Simulation summary

| Compound | Space group | System | Method | Result | expt. |
|---|---|---|---|---|---|
| Lu15MgTi7SbO40 | P1 | - | r2SCANh | volume 13.8 Å³/atom | - |
| Ca2RhNbO6 | P2_1/c | point defect Na_Ca | r2SCAN, against HSE06's band edges | dopant acceptor level above the valence-band top 0.40 eV; defect's deepest level, from the nearer band edge 0.40 eV | - |
| K2La5In2Te6 | P63mc | (0001) surface | r2SCAN+rVV10 | surface energy 0.48 J/m2 | - |
| silver subfluoride (Ag2F) | P-3m1 | - | SCAN | net magnetic moment 0.00 μB/atom | - |
| Ta4Al4Si2C9 | P-3m1 | - | r²SCAN | formation energy -0.37 eV/atom | - |
| dimanganese arsenide (Mn2As) | Pnma | - | r²SCAN | volume 15.3 Å³/atom | Mn2As (P4/nmm): volume 14.86 Å³/atom (diffraction) |
| Pb2YSbO6 | P2_1/c | - | G₀W₀@r2SCAN (with r2SCAN's spin-orbit coupling added) | calculated least direct gap by G0W0 with spin-orbit coupling 3.98 eV; calculated excess of the least direct gap over the band gap by G0W0 with spin-orbit coupling 0.03 eV | - |
| Nd3MgAlS7 | P6_3 | - | r²SCAN | formation energy -2.06 eV/atom | - |